Ba3SnO4 (Pnma), (210) surface by DFT-r2SCAN → surface formation energy 0.39 J m-2
Ta3NbSe2 (P4mm, #99) by r2SCAN+D4 → shear modulus G 47 GPa, elastic modulus 117 GPa
SrAu2As4 (Fddd, #70) by DFT-r2SCAN → B0 42 GPa
Y3VO6 (Ia-3), (111) surface, on: cation by r2SCAN+U (remark: with the H2O and NH3 split) → adsorption energy difference (H2O minus NH3) at a metal or metalloid cation site -1.50 eV
Ru5Rh (Cm, #8), dilute Zn solute by DFT-r2SCAN → Zn solution enthalpy 0.15 eV, solution enthalpy ΔH_sol of Zn at the solid solubility limit 0.99 eV, ΔV_rel(Zn) 0.4 Å³
Ca5Ni9As7 (12-30) (P-6, #174), nonmagnetic calculation by DFT-r2SCAN (remark: perhaps lowered by a distortion) → surface formation energy 0.87 J m-2
Zn4Fe4Rh3SiO16 (P-1, #2) by DFT-HSE06 → largest atom-resolved magnetic moment 4.04 Bohr magnetons, spontaneous magnetization 0.00 T, energetic preference for ferromagnetism over the lowest-lying alternative ordering -5 meV per magnetic atom
ZrCu6Si2 (P4/mmm), (112) surface by the study of adsorption in HSE06 (starting from r2SCAN's structures) → HSE06 adsorption energy of H -0.394 eV
ε-NiIn by DFT-r2SCAN → average volume per atom 17.0 Å³ per atom
SrZnO2 (Pnma, #62), Mg interstitial (Mg_i) by DFT-r2SCAN (remark: with one Zn atom pushed out of its site) → insertion voltage for a single Mg atom -0.70 V, relaxation volume Ω_rel of an interstitial magnesium atom 24.9 Å³
LiBeN (P21/c, #14) by r2SCAN+rVV10 → net magnetic moment μ 0.00 Bohr magnetons per atom
AgNb3O8 (Ibam, #72) by DFT-r2SCAN → net magnetic moment μ 0.00 Bohr magnetons per atom
ScFe6Sn6 (10-11) (P6/mmm, #191) by DFT-r2SCAN → workfunction 4.41 eV
La3YO (Pm-3m, #221) by r2SCAN+rVV10 → shear modulus G 31 GPa, elastic modulus 77 GPa
Y2Ni5Cu5 (Pmmm) by DFT-r2SCAN → average volume per atom 13.8 Å³ per atom
InAl3As4 (P-43m), Co on Al's site by the study of a defect (r2SCAN, along one configuration coordinate) → full width at half height of the defect luminescence band at 300 K 0.26 eV, total Huang-Rhys (HR) factor of the defect centre 7.9
KTl7S8O24F8 (Cm, #8) by DFT-HSE06 → calculated VBM–CBM gap 6.26 eV
NaTaO3 (Cmcm, #63) by r2SCAN+rVV10 → calculated VBM–CBM gap 2.96 eV; vs experiment: NaTaO3 (Pnma): band gap 3.91 eV
SrNiAl4 (Cmcm, #63) by DFT-r2SCAN → formation energy per atom -0.36 eV per atom
FeCo8 (I4/mmm) by r2SCAN+rVV10 → net magnetic moment μ 2.02 Bohr magnetons per atom
Ba2ScPaO6 (Fm-3m, #225) by DFT-HSE06 → calculated Eg (direct) 5.45 eV, calculated electronic band gap Eg with SOC included 5.10 eV
WRu2 (Cmcm, #63) by DFT-r2SCAN → shear modulus G 146 GPa, elastic modulus 380 GPa
NaCuSe (P4/nmm, #129) by r2SCANh → average volume per atom 18.7 Å³ per atom; vs experiment: volume 19.11 Å³/atom (diffraction)
Tb(CN2)F (Cmcm, #63) by DFT-HSE06 (remark: 4f levels left out) → calculated Eg (direct) 4.09 eV, calculated electronic band gap Eg with SOC included 4.07 eV